Calculated properties

Q: What does r2SCAN meta-GGA give for Bi-site Ge (site 2 of 2) in Ca2Bi2O7 [Imma] (1 in 8)?
A: The length of lattice vector a is 7.553 Å, the b lattice parameter is 10.54 Å, the cell parameter along the c axis is 7.596 Å, the mean distance between the dopant and its 6 nearest neighbours is 1.886 Å and the change in average atomic volume is -2.742 %.

Q: What does HSE06 hybrid DFT give for a neutral Sb-site vacancy (site 2 of 3) in GaBPSb [Cm] (24-atom cell)?
A: The near-Fermi-level density of states (DOS, window half-width ≈ 0.4 eV) is 0.140 states/eV per atom.

Q: What does DFT (PBEsol) give for Rb2PdO2 [Cmc21]?
A: The directional harmonic mean hole mass ⟨1/mh*⟩⁻¹ is 2.068 m_0, the G_VRH is 17.37 GPa, the Hill-averaged Young's modulus is 47.24 GPa, the Poisson's ratio (Voigt–Reuss–Hill average) is 0.360 and the polycrystalline P-wave velocity is 3.725 km/s.

Q: What does HSE06 hybrid DFT give for RuAlGa [Fdd2]?
A: The average bond length from Ga to its 10 closest atoms is 2.648 Å.

Task: estimate the r2SCAN meta-GGA result for Te-site Se in SbGaS2Te [Cc] (1 in 6) (remark: doubtful: it includes the strain energy of another functional's geometry).
Answer: ΔE_sub -0.41 eV

Task: estimate the DFT (PBEsol) result for a neutral Ru-site vacancy in Ca2RuIr3Si4 [P-4m2] (40-atom cell, from the pure elements).
Answer: energy of formation 1.74 eV

Task: estimate the MACE-MPA-0 (machine-learned potential) result for MoO2 [Fm-3m].
Answer: mean atomic volume 10.7 A^3/atom
In the lab, MoO2 (P21/c) shows a volume of 10.83 Å³/atom (diffraction).

Task: estimate the DFT (PBEsol) result for a (10-10) slab of Sc2InN (about 14 Å thick (on the ordered crystal's own axes), with Tl for the outermost In).
Answer: work function Φ 3.29 eV

Task: estimate the r²SCAN+rVV10 result for the (100) surface of Ba2Au [I4/mcm] (15.7 Å film).
Answer: near-Fermi-level density of states (DOS, window half-width ≈ 0.2 eV) 0.971 states/eV per atom

Task: estimate the BEEF-vdW result for a two-dimensional crystal of SrH2S2 [P-3m1] (1 layer).
Answer: E_vac − E_VBM 5.65 eV

Task: estimate the mBEEF result for a neutral Ga-site vacancy (site 1 of 3) in Ga3Al5N7As [Cm] (32-atom cell).
Answer: near-Fermi-level density of states (DOS, window half-width ≈ 0.4 eV) 0.055 states/eV per atom

Q: What does MACE-MPA-0 (machine-learned potential) give for Tl-site Sn in Cu2TlInS4 [I-4] (1 in 4)?
A: The ΔE_sub is -0.22 eV.

Task: estimate the r2SCAN meta-GGA result for a neutral Se-site vacancy (4-fold site) in Cs2Li2ThSe4 [C2/m] (27-atom cell).
Answer: total magnetic moment per cell 0.000 Bohr magnetons and maximum local spin moment 0.010 Bohr magnetons

Q: What does HSE06 hybrid DFT give for Nb substituting for Pt in Sr3CuPtO6 [C2/c] (1 in 4) (remark: not the ground state)?
A: The calculated HOMO-LUMO gap is 0.116 eV, the total magnetic moment per cell is 3 Bohr magnetons and the maximum local spin moment is 0.711 Bohr magnetons.

Task: estimate the vdW-DF3-opt2 result for a (100)-oriented surface of LaIr2GeSi [I4mm] (12.4 Å film).
Answer: near-Fermi-level density of states (DOS, window half-width ≈ 0.2 eV) 0.435 states/eV per atom

Task: estimate the DFT-LDA result for a neutral Ga vacancy (site 2 of 3) in InGa3Al3P7 [R3m] (42-atom cell) (remark: doubtful).
Answer: total magnetic moment per cell 0.985 Bohr magnetons

Task: estimate the DFT (PBEsol) result for HfZn3Al3 [R-3m].
Answer: mean atomic volume 17.6 A^3/atom

Q: What does PBEsol+DMFT give for neutral He at an interstitial site in KH4MnO2Cl3 [P-1] (44-atom cell)?
A: The largest lasting magnetic moment of any d shell in the paramagnetic regime is 4.870 Bohr magnetons and the instantaneous d-shell moment (maximum over sites) is 4.883 Bohr magnetons.

Q: What does r2SCAN meta-GGA give for Fr4RbBr5 [Immm]?
A: The mean atomic volume is 50.0 A^3/atom.

Q: What does r2SCAN meta-GGA give for a (110)-oriented surface of InAl5 [P4/mmm] (8.3 Å film)?
A: The mean NN distance is 2.850 Å, the distance between the top and bottom atomic planes of the slab is 7.412 Å and the minimum interatomic distance is 2.793 Å.

Task: estimate the HSE06 hybrid DFT result for a (10-10) slab of Zr3RhCo2Ga3 (about 12 Å thick (on the ordered crystal's own axes), with Fe for the outermost Co).
Answer: near-Fermi-level density of states (DOS, window half-width ≈ 0.2 eV) 0.603 states/eV per atom

Q: What does HSE12s give for a (110) slab of ZrO2 (about 7 Å thick, with Se for the outermost O)?
A: The calculated minimum direct band gap is 0.522 eV.

Task: estimate the r2SCAN meta-GGA result for the (100) surface of KNOF2 [Pnma] (13.8 Å film).
Answer: electron affinity (EA) 3.69 eV

Q: What does DFT (PBEsol) give for a (100)-oriented surface of Ta3Mo [I4/mmm] (9.2 Å film)?
A: The work function Φ is 4.75 eV.